DFT results

[PW91] Mo2Co3Ni3 in Pmmm, no. 47, on the lattice of Fe2Co3Ni3: density of states at the Fermi level = 1.139 states/eV per atom
[PET-OMat-S (machine-learned potential)] YCd4SbO4 in P4/mmm: c44 = 29.95 GPa
[PBEsol] Ta2Nb2Mo2C3 in C2/m, no. 12, -1.5% biaxial strain in the (001) plane: longest Mo–X distance (X = first-shell neighbor) = 2.147 angstrom, out-of-plane strain normal to (001) = 0.856 %
[HSE03] antiperovskite Ca3PbO in Pm-3m, no. 221, at 3 GPa: calculated minimum direct band gap = 0.161 eV
[PBEsol] TiSiO4 in C2, no. 5, -1% biaxial strain in the (010) plane: energy relative to the unstrained structure = 0.592 meV atom⁻¹, mean in-plane normal stress in the tension-positive convention = -0.493 GPa
[PET-OMat-S (machine-learned potential)] 4H-ZnS in P63mc, -0.75% biaxial strain in the (0001) plane: energy relative to the unstrained structure = 1.074 meV atom⁻¹, mean in-plane normal stress in the tension-positive convention = -1.142 GPa
[PBE+rVV10L] Mn2BiCl in P-6m2, no. 187: largest atomic spin magnetic moment = 4.034 μB
[PBEsol] ordered Hf0.25Ti0.75Si in Pm, no. 6, +2.4% uniaxial strain along [001], other dimensions held: mean nearest-neighbour (NN) spacing = 2.504 angstrom, minimum distance from Si to its nearest neighbors = 2.404 angstrom, longest Si–X distance (X = first-shell neighbor) = 2.866 angstrom
[rev-vdW-DF2] WVSe3Te in P3m1, no. 156: ΔE_f = -0.49 eV atom⁻¹
[r2SCAN] SnO, sheet, +1% uniaxial strain along a shortest lattice vector, other dimensions held: ionization potential = 5.75 eV
[LDA] dwornikite (H2NiSO5): net spin moment = 0.22 μB/atom
[PET-OMat-S (machine-learned potential)] NiAg in P4/mmm, no. 123: bulk modulus B_0 = 132 GPa
[PBEsol] SnGe in P3m1: DOS within ~0.2 eV of E_F = 0.528 states/eV per atom, average band velocity magnitude at E_F = 9.917 10⁵ m/s
[SevenNet-l3i5 (machine-learned potential)] YSc2N3 in P2_1/m, no. 11: volume = 12.7 Å³ per atom
[LDA] CoPtPdRu in Pmmm, no. 47, on the lattice of CoPtPdNi: DOS within ~0.2 eV of E_F = 1.647 states/eV per atom, average band velocity magnitude at E_F = 3.017 10⁵ m/s, near-E_F spin polarization = -14.44 %, largest atomic spin magnetic moment = 1.247 μB
[revPBE+D3(BJ)] PbZnTe2, nanosheet: calculated minimum direct band gap = 1.541 eV
[PET-OMat-S (machine-learned potential)] VO2 in P4_2/mnm, no. 136, on the lattice of SnO2 (remark: without LO-TO splitting): ω_max(Γ) = 472 cm^-1 [observed: unstrained VO2 (low-temperature phase, P21/c): highest zone-centre phonon = 710 cm⁻¹ (infrared-active, E perpendicular to a_m, infrared spectroscopy)]
[HSE03] γ-Si3N4, at 16 GPa: calculated minimum direct band gap = 4.614 eV [observed: Si3N4 (cubic spinel, Fd-3m) at ambient pressure: band gap = 4.8 eV (powder, soft X-ray absorption and emission spectroscopy)]
[PET-OMat-S (machine-learned potential)] CoSi2 in I4/mmm: Hill-averaged shear modulus G_H = 45.34 GPa, Hill-averaged Young's modulus = 124.8 GPa, energy difference ΔE with respect to the fluorite structure = 333.4 meV atom⁻¹, ν_VRH = 0.376, v_L (polycrystal) = 6.569 km/s, v_t (polycrystal) = 2.932 km/s [observed: CoSi2 (Fm-3m): Young's modulus = 160 GPa]
[r2SCAN] Sb2GaP2As in P3m1 (remark: doubtful: it includes the strain energy of another functional's geometry): ΔE_f = 0.08 eV atom⁻¹
[r2SCAN] CeLaCo2Si2 in P4mm (remark: doubtful): DOS within ~0.2 eV of E_F = 0.656 states/eV per atom, near-E_F spin polarization = 65.52 %
[r2SCAN] Ba3TaTi2O9 in P4/mmm, no. 123: volume = 13.2 Å³ per atom
[PBEsol] fcc Ir: DOS within ~0.2 eV of E_F = 0.916 states/eV per atom, average band velocity magnitude at E_F = 7.904 10⁵ m/s, Hill-averaged shear modulus G_H = 244.6 GPa, Hill-averaged Young's modulus = 605.9 GPa, c11 = 646.0 GPa, c12 = 256.8 GPa [observed: shear modulus = 210 GPa (fcc), Young's modulus = 530 GPa (fcc, 298 K, annealed), C11 = 600 GPa (fcc, single crystal, 298 K), C12 = 242 GPa (fcc, 298 K)]
[rVV10] WMoS4 in P-3m1: Hill-averaged shear modulus G_H = 37.37 GPa, Hill-averaged Young's modulus = 92.51 GPa, c11 = 216.4 GPa, c12 = 54.12 GPa, c13 = 12.94 GPa
[PBE+D3] In2AlN2As in P3m1, no. 156: ΔE_f = -0.27 eV atom⁻¹
[PBE] Y2CoIn8 in P4/mmm: DOS within ~0.4 eV of E_F = 0.455 states/eV per atom
[GW (G0W0@PBE)] ZrPCl in P3m1, -0.8% biaxial strain in the (0001) plane: calculated band gap = 2.28 eV
[RPBE] HfZr2Ti2N5 in R-3m, +2% uniaxial strain along [0001]: DOS within ~0.2 eV of E_F = 0.359 states/eV per atom
[PBEsol] ZnGeCl6, nanosheet: ionization potential = 7.63 eV
[r2SCAN] HfZr4N5 in I4/m: volume = 12.0 Å³ per atom
[LDA] GaBAsSb in R3m, no. 160: volume = 19.0 Å³ per atom
[SCAN] cubic RbPbBr3: volume = 40.9 Å³ per atom